Calculated properties

At the DFT-PBEsol level, Sn_Al in ScGa2AlN4 [P3m1, #156] (on 1 of 4 sublattice sites) (remark: doubtful) shows a M_tot per cell of 0.438 Bohr magnetons and a maximum local spin moment of 0.053 Bohr magnetons.

At the LDA (VWN) level, AlIn2GaO6 [R3, #146] (remark: doubtful: it includes the strain energy of another functional's geometry) shows a mixing energy relative to AlGa3O6 and AlIn3O6 in the R3 structure of 7.345 meV/atom.

According to HSE06@PBE, an atomically thin sheet of rhombohedral GeSe (2L) has a calculated Eg (direct) of 2.114 eV. Experimentally, GeSe (Pnma) has a smallest direct gap of 1.52 eV (nanostructure, 4 layers, diffuse reflectance).

At the revPBE level, NiRu2Al3 [P-3m1, #164] (remark: doubtful: it includes the strain energy of another functional's geometry) shows a formation energy of -0.69 eV/atom.

According to DFT-r2SCAN, Zn_Si (site 2 of 2) in PdNiSi2 [Pmn2_1, #31] (on 1 of 16 sublattice sites) has a density of electronic states g(E) within roughly 0.4 eV on either side of the Fermi level of 0.257 states/eV per atom.

At the GFN1-xTB (tight binding) level, Sb substituting for Se (next to 3 Nb) in NbWS2Se2 [P3m1] (12.5% Sb) shows a density of electronic states g(E) within roughly 0.4 eV on either side of the Fermi level of 0.573 states/eV per atom.

At the PET-OMat-S (machine-learned potential) level, InGa3N2As2 [Fmm2] shows a formation energy of -0.07 eV/atom.

At the DFT-PBEsol level, Zr_W (site 3 of 4) in ordered W0.875Mo0.125 [C2/m, #12] (on 1 of 21 sublattice sites) shows a substitution energy of -0.06 eV.

At the PBE+D3(BJ) level, VSnS4 [C2/m] shows a formation energy of -0.64 eV/atom.

At the DFT-PBEsol level, the (001) surface of Ti4NbN5 [Immm] (22.6 Å film) shows an avg. NN distance rNN of 2.070 angstrom, a film thickness measured between the outermost atomic centers of 21.01 angstrom and a min. internuclear distance of 1.942 angstrom.

At the DFT-PBE level, the (11-20) surface of CdZnSe2 [P3m1] (4.2 Å film) shows a CBM depth below vacuum of 3.63 eV.

According to DFT (LDA), the Zr2N(100) surface [P4_2/mnm, #136] (13.4 Å thin film) has a WF of 3.49 eV.

According to PBEsol+D3(BJ), In2Ga2P3As [R3m, #160] has a calculated HOMO-LUMO energy gap ΔEHL of 0.192 eV.

At the DFT-PBEsol level, neutral V_Sn in GeSi2C2Sn [P3m1, #156] (periodic cell with 24 atoms) shows a density of electronic states g(E) within roughly 0.4 eV on either side of the Fermi level of 0.245 states/eV per atom.

According to DFT-r2SCAN, neutral Ti_Hf (site 3 of 4) in Hf4TiC2N3 [Cm, #8] (periodic cell with 30 atoms) has a density of electronic states g(E) within roughly 0.4 eV on either side of the Fermi level of 0.235 states/eV per atom.

According to DFT-PBE, TiSi2O6 [C2, #5] has a volume per atom of 15.4 A^3/atom.